First-principles data

Q: What does PBEsol+U+SOC give for Hg2SeTe [Pmmn] (on the lattice of Sn2SeTe)?
A: The computed band gap is 0.00 eV.

Q: What does GGA-PBEsol give for Rh2CuAl [I4/mmm] (using the Pt2CuAl cell parameters)?
A: The lowest optical phonon at the zone centre (negative if imaginary) is 115.0 cm⁻¹.

Task: estimate the GGA-PBEsol result for Cu5SnSi [P4/mmm] (remark: without LO-TO splitting).
Answer: highest zone-center phonon 362 cm⁻¹

Q: What does r2SCAN+rVV10 give for W2SnS5Te [Cm]?
A: The mean distance from S to its 2 nearest neighbours is 2.444 Å.

Task: estimate the LDA result for TiCu2Al3 [Pm].
Answer: density of states within about 0.2 eV of the Fermi level 0.381 states/eV per atom

Task: estimate the HSE06 result for Hg2Zn3S5 [R3m] ([11-20] axis strained uniaxially by +2%).
Answer: computed smallest direct gap 1.536 eV, energy relative to the unstrained cell 1.815 meV/atom and uniaxial stress, positive in tension 1.300 GPa

Task: estimate the SevenNet-l3i5 (machine-learned potential) result for Ti3VC3N [Amm2].
Answer: shear modulus (Hill average) 156.8 GPa, Young's modulus (Hill average) 391.3 GPa, Poisson's ratio (Hill average) 0.247, longitudinal speed of sound in a polycrystal 9.486 km/s, transverse speed of sound in a polycrystal 5.495 km/s and elastic Debye temperature 849.3 K

Task: estimate the DD-RSH-CAM result for CdZnSeTe [R3m].
Answer: computed band gap 1.77 eV

Task: estimate the LDA result for ScHfRuNi [F-43m].
Answer: formation energy -0.59 eV per atom

Task: estimate the GGA-PBEsol result for CdCN2 [R-3m] (+0.5% biaxial strain in the (0001) plane).
Answer: static dielectric constant 12.3

Task: estimate the r2SCAN-L result for Sc2MoAl3 [R-3m].
Answer: formation energy -0.46 eV per atom

Q: What does GGA-PBEsol give for CsKBiF6 [P3m1] (remark: without LO-TO splitting)?
A: The highest zone-center phonon is 460 cm⁻¹.

Q: What does PET-OMat-S (machine-learned potential) give for CaFeO3 [Pm-3m] (using the BaFeO3 cell parameters) (remark: without LO-TO splitting)?
A: The highest zone-center phonon is 442 cm⁻¹.

Q: What does GGA-PBEsol give for TaMnFeSn [F-43m]?
A: The volume is 14.0 Å³ per atom.

Task: estimate the GGA-PBEsol result for NaLiZnGeSe4 [Pc] (remark: without LO-TO splitting).
Answer: highest zone-center phonon 333 cm⁻¹

Task: estimate the GGA-PBEsol result for SrAu2Al3 [P6/mmm].
Answer: bulk modulus 89 GPa

Q: What does r²SCAN give for Zr3C2N [P-3m1]?
A: The bulk modulus is 240 GPa.

Task: estimate the PET-OMat-S (machine-learned potential) result for MgNb2Ni3 [P4/mmm].
Answer: elastic constant C44 88.71 GPa, Poisson's ratio (Hill average) 0.322, longitudinal speed of sound in a polycrystal 5.313 km/s, transverse speed of sound in a polycrystal 2.724 km/s and elastic Debye temperature 374.9 K

Q: What does r²SCAN give for Mg2TiGeO6 [R3]?
A: The hole mass (harmonic mean over directions) is 1.578 m_e, the shear modulus (Hill average) is 98.67 GPa, the Young's modulus (Hill average) is 251.4 GPa, the highest zone-centre vibration of the computed cell is 710.6 cm⁻¹, the energy of mixing from MgTiO3 and MgGeO3 in the R-3 structure is 24.66 meV/atom and the Poisson's ratio (Hill average) is 0.274.

Q: What does r²SCAN give for HgInF5 [Cmcm]?
A: The volume is 14.4 Å³ per atom.

Task: estimate the r2SCAN+rVV10 result for ScInZnSe3 [Cmcm] (+1% biaxial strain in the (010) plane).
Answer: computed band gap 1.35 eV

Q: What does GFN1-xTB (tight binding) give for open-framework Si (Si24)?
A: The volume is 23.7 Å³ per atom.
In the lab, Si (Fd-3m) shows a volume of 20.02 Å³/atom (diffraction).

Task: estimate the PET-OMat-S (machine-learned potential) result for WRuCu2 [Amm2].
Answer: formation energy 0.22 eV per atom

Task: estimate the HSE06 result for TaNb3Au [Cmmm].
Answer: volume 17.7 Å³ per atom

Q: What does PET-MAD-S 1.6 (machine-learned potential) give for AgAu5Ga2 [I4/mmm] (remark: doubtful: it relaxed to a cell whose proportions differ from the given one's by over 8%)?
A: The formation energy is -0.03 eV per atom.

Task: estimate the HSE06 result for TaGe2 [P6422] (using the TaSi2 cell parameters) (remark: doubtful).
Answer: density of states within about 0.2 eV of the Fermi level 0.283 states/eV per atom

Task: estimate the PET-MAD-S 1.6+D3(BJ) (machine-learned potential) result for Al3P2As [Imm2] (remark: without LO-TO splitting).
Answer: highest zone-center phonon 439 cm⁻¹

Q: What does HSE06 give for Ba3AsBr3 [Pm-3m] (using the Sr3AsBr3 cell parameters)?
A: The computed band gap is 1.11 eV.

Q: What does GGA-PBEsol give for Ru5Pt3 [P-6m2]?
A: The phonon-limited resistivity at 300 K is 14.0 μΩ cm.

Q: What does r2SCAN+D3(BJ) give for TiTeSe2S2 [P-1] (on the lattice of HfTeSe2S2)?
A: The mean distance to the nearest neighbour is 2.547 Å and the mean distance from the Ti site to its 6 nearest neighbours is 2.546 Å.

Task: estimate the PET-OMat-S (machine-learned potential) result for AgSn [P21/m].
Answer: lowest optical phonon at the zone centre (negative if imaginary) 47.30 cm⁻¹

Q: What does GAM give for Cs2Sn2O3 [R-3m]?
A: The formation energy is -1.32 eV per atom.